Calculated properties

Sn replacing Al (SnAl) (site 2 of 2) in ordered Al$_{0.75}$In$_{0.25}$ (space group I4/mmm) (on 1 of 24 sublattice sites) was studied in PBEsol, where its DOS within ~0.4 eV of E$_{F}$ equals 0.442 states/eV per atom. The (010) surface of silver copper sulfide (AgCuS) (space group Cmcm) (slab thickness = 13.4 Å) was studied in r2SCAN, where its conduction band minimum below the vacuum level equals 4.4 eV. Within PBEsol, the (100) surface of nickel monosilicide (NiSi) (space group Pmmn) (slab thickness = 8.8 Å) is found to have a surface energy γ of 1.8 J/m². Within PBEsol, the neutral Br vacancy (VBr) in Cs$_{3}$BrI$_{2}$ (space group Cmmm) (24-atom cell, μ$_{i}$ = μ$_{i}$(pure element)) is found to have an E$_{form}$ of 4.1 eV. Al$_{2}$NP (space group R3m) was studied in rVV10 (remark: doubtful: it includes the strain energy of another functional's geometry), where its formation energy per atom equals -0.7 eV atom⁻¹. The (010) surface of BaScGa$_{8}$ (space group C2/m) (slab thickness = 6.9 Å) was studied in PBEsol (remark: doubtful), where its DOS within ~0.2 eV of E$_{F}$ equals 0.456 states/eV per atom. Within PBE+rVV10L, the neutral Sc vacancy (VSc) in ordered Sc$_{0.5}$In$_{0.5}$N (space group R$\bar{3}$m) (supercell of 28 atoms) (remark: doubtful: the moment doesn't fit the electron count, so bands are partly filled on this k-mesh) is found to have a cell spin magnetic moment of 0.838 μB and a largest single-site spin moment (m$_{max}$) of 0.056 μB. In experiments on SnO2 (P42/mnm), the ionisation energy is 7.9 eV (valence band maximum relative to vacuum). The (001) surface of rutile stannic oxide (slab thickness = 4.8 Å) was studied in vdW-DF-cx, where its valence band maximum below the vacuum level equals 6.1 eV. Within LDA, the (010) surface of In$_{3}$PAsSb (space group Cm) (slab thickness = 4.4 Å) is found to have a valence band maximum below the vacuum level of 5.2 eV. Within PBEsol, the (010) surface of SnSiO4 (space group Cmmm) (9.7 Å film) is found to have a mean nearest-neighbor separation of 1.846 Å, a film thickness measured between the outermost atomic centers of 8.759 Å and a minimum interatomic distance of 1.721 Å. When bulk PbTe0.5Se0.5 (alloy, Fm-3m) is measured, the band gap is 0.3 eV (300 K, optical gap). Within LDA, the (110) surface of ordered PbTe$_{0.5}$Se$_{0.5}$ (space group Pmc2$_{1}$) (slab thickness = 6.4 Å) is found to have a calculated minimum direct band gap of 0.950 eV. Within revTPSS, NbSnS$_{2}$ (space group P6$_{3}$/mmc) is found to have a DOS within ~0.4 eV of E$_{F}$ of 0.336 states/eV per atom. When undoped MgLiP (cubic MgAgAs type (C1b, half-Heusler), F-43m) is measured, the band gap is 2.3 eV (powder, 300 K, UV-Vis diffuse reflectance). Within PBE, Te replacing P (TeP) (next to 3 Li and 6 Mg) in MgLiP (space group P$\bar{6}$2m) (with 16.7% tellurium) is found to have a calculated largest eigenvalue gap in the neighborhood of the Fermi level of 0.346 eV and a calculated occupied-unoccupied gap of 0.000 eV. Measurements on PbS (Fm-3m) find an electron affinity of 4.6 eV (300 K). Within r2SCAN, the (001) surface of B1 lead(II) sulfide (slab thickness = 15.0 Å) is found to have a conduction band minimum below the vacuum level of 3.4 eV. The (11$\bar{2}$0) surface of Ga$_{3}$PAsSb (space group P3m1) (slab thickness = 8.1 Å) was studied in PBE+D3(BJ) (remark: doubtful: it includes the strain energy of another functional's geometry), where its surface energy γ equals 0.7 J/m². Within PBE0@PBE, the (11$\bar{2}$0) surface of Ca$_{2}$PI (space group R$\bar{3}$m) (slab thickness = 17.2 Å) is found to have a calculated band-gap energy of 3.0 eV. Within PBEsol, a neutral La self-interstitial (La$_{i}$) in hexagonal lanthana (supercell of 30 atoms) is found to have a maximum atomic displacement in the host lattice of 0.288 Å. Experimentally, InSe (layered, R3m) has an electron affinity of 4.45 eV (few layers). A sheet of β-InSe (space group P63/mmc) (1 layer) was studied in r2SCAN, where its conduction band minimum below the vacuum level equals 4.2 eV. The (11$\bar{2}$0) surface of Li$_{2}$HCl (space group R$\bar{3}$m) (slab thickness = 8.3 Å) was studied in PW91 (remark: doubtful: it includes the strain energy of another functional's geometry), where its surface energy γ equals 0.3 J/m². The (110) surface of RuIrGeSi (space group P4mm) (10.3 Å film) was studied in PBEsol, where its WF equals 4.9 eV. In the lab, Co (Fm-3m) shows a mean surface energy of 1.95 J/m² (solid at melting point). The (111) surface of fcc cobalt (slab thickness = 16.0 Å) was studied in PW91 (remark: doubtful: it includes the strain energy of another functional's geometry), where its surface energy γ equals 2.0 J/m². Within LDA, ZrPtGe$_{2}$ (space group Pmma) is found to have a formation energy per atom of -0.6 eV atom⁻¹. Within WC, the (11$\bar{2}$0) surface of PbSnSTe (space group R3m) (slab thickness = 6.5 Å) is found to have a surface energy γ of 0.5 J/m². The (101) surface of Co2NiSi6 (space group I4/mmm) (7.4 Å film) was studied in PBE, where its mean nearest-neighbor separation equals 2.305 Å, its film thickness measured between the outermost atomic centers equals 6.577 Å and its minimum interatomic distance equals 2.273 Å. Within r2SCAN, a neutral Ag antisite on the Na site (AgNa) in NaAgSe (space group P4/nmm) (24-atom cell, μ$_{i}$ = μ$_{i}$(pure element)) is found to have an E$_{form}$ of 1.7 eV. Within PBEsol, LiScSe2 (space group R3m) is found to have a lattice parameter a of 4.244 Å, a unit-cell parameter c of 19.85 Å, a mass per unit volume of 3.375 g/cm^3, a mean nearest-neighbor separation of 2.494 Å and a mean separation ⟨d⟩ between selenium and its 4 closest neighbors of 2.566 Å. Within revPBE, the (11$\bar{2}$0) surface of sodium yttrium sulfide (NaYS$_{2}$) (space group R$\bar{3}$m) (slab thickness = 8.0 Å) (remark: doubtful: it includes the strain energy of another functional's geometry) is found to have a surface energy γ of 0.7 J/m². Within PBE, the (11$\bar{2}$0) surface of Si$_{2}$CGe (space group P3m1) (slab thickness = 5.2 Å) is found to have a surface energy γ of 0.6 J/m². Within PBE, InGaAl2O6 (space group R3) is found to have a calculated largest eigenvalue gap in the neighborhood of the Fermi level of 3.247 eV and a calculated occupied-unoccupied gap of 3.247 eV. The (100) surface of beta-gallium(III) oxide (slab thickness = 6.1 Å) was studied in PBE, where its valence band maximum below the vacuum level equals 7.0 eV. Within PBEsol, the (100) surface of D0a NbNi$_{3}$ (slab thickness = 6.3 Å) is found to have a mean nearest-neighbor separation of 2.481 Å, a film thickness measured between the outermost atomic centers of 4.155 Å and a minimum interatomic distance of 2.419 Å. Within RPBE, Hf replacing Zr (HfZr) (6-fold site) in Ba$_{2}$Zr$_{7}$O$_{16}$ (space group R$\bar{3}$) (on 1 of 7 sublattice sites) is found to have a substitutional energy of -0.2 eV.